Computed values

According to DFT (r2SCAN), orthorhombic Sc6ZrTi (space group Pmm2) (remark: doubtful: differences from other cells or methods may come from unequal k-meshes, smearings or other settings) has a largest single-site spin moment (m_max) of 1.637 μB.

At the EAM (force field) level, monoclinic CoPt2Ni8 (space group C2/m) (+0.5% (010) biaxial strain) shows an energy difference ΔE with respect to the unstrained lattice of 0.314 meV per atom and an avg. in-plane stress (+ = tension) of 0.878 GPa.

According to EAM (force field), orthorhombic CoCu3 (space group Pmmn) (remark: not the ground state) has a mean atomic volume of 11.8 Å³ per atom.

At the N12-SX level, trigonal NbMo2Si3C6 (space group P3m1) shows a computed band gap of 0.00 eV.

Measurements on MoAl5 (P6322) find a volume of 15.43 Å³/atom (diffraction). According to EAM (force field), hexagonal MoAl5 (space group P6_322) has a mean atomic volume of 17.0 Å³ per atom.

At the hybrid DFT (HSE06) level, tetragonal GaAl4N2P3 (space group I-4m2) shows an optical absorption threshold at 10 per micron of 3.632 eV, a R(589 nm) of 23.57 %, a refractive index n (λ = 589 nm) of 2.877, an extinction coefficient at 589 nm of 0.161, a refractive index n (λ = 193 nm) of 2.740 and an extinction coefficient at 193 nm of 2.548.

According to hybrid DFT (HSE06), CrPt2Cd (space group P4/mmm) has a mean atomic volume of 15.8 Å³ per atom.

At the PET-OMAD-S (machine-learned potential) level, SnPdTe3Se (space group P3m1) shows a bulk modulus B0 of 62 GPa.

According to SevenNet-l3i5 (machine-learned potential), rhombohedral TiPt (space group R-3m) has a formation energy from the elements of -0.67 eV atom⁻¹.

At the MACE-MPA-0 (machine-learned potential) level, GaFeTa2O8 (space group Cm) (remark: without LO-TO splitting) shows an ω_max(Γ) of 857 1/cm.

According to DFT (r2SCAN), tetragonal Pt4Ni5 (space group I4/m) has a mean atomic volume of 13.1 Å³ per atom.

According to DFT (r2SCAN), hexagonal Ti4C2AsSe (space group P-6m2) has an average DOS within approximately ±0.2 eV of the Fermi level of 0.412 states/eV per atom.